Calculated properties

formula, space group, experiment, theory, bulk modulus K [GPa]
Y12Fe2Ru3Pb, "Immm, No. 71", -, r2SCAN meta-GGA, 59
Al2Mo2O7, "P-1, No. 2", -, r2SCAN meta-GGA, 221
half-Heusler TiRhSb, F-43m, -, r2SCAN meta-GGA, 155
Li4TaO4, "I4/m, No. 87", -, r2SCAN meta-GGA, 82
Ti2N2S, "P-3m1, No. 164", -, r2SCAN meta-GGA, 181
CoAlO3, R3c, -, r2SCAN+U, 263
Ni3GaSi2, "P6/mmm, No. 191", -, r2SCAN meta-GGA, 175
NaAgFe2S4, Pc, -, r2SCAN meta-GGA, 28
Fe3H, "I-4m2, No. 119", -, r2SCAN meta-GGA, 167
α-MnMoO4-type chromium(III) vanadate, -, "CrVO4 (orthorhombic CrVO4-type (phase III), Cmcm): bulk modulus = 63 GPa (300 K, high-pressure powder XRD)", r2SCAN+U, 163
Tl2Hg3Te4, "C2/c, No. 15", -, DFT (PBEsol), 25
Bi2Fe3O7, "P21, No. 4", -, r2SCAN+rVV10, 65
Cu5O4, P-1, -, r2SCAN+U, 115
magnesium dicarbide, "P42/mnm, No. 136", -, r2SCAN+rVV10, 85
quaternary Heusler TiFeCoSn, -, -, r2SCAN meta-GGA, 152
Mg7Mn5V4O16, "P4mm, No. 99", -, r2SCAN+U, 167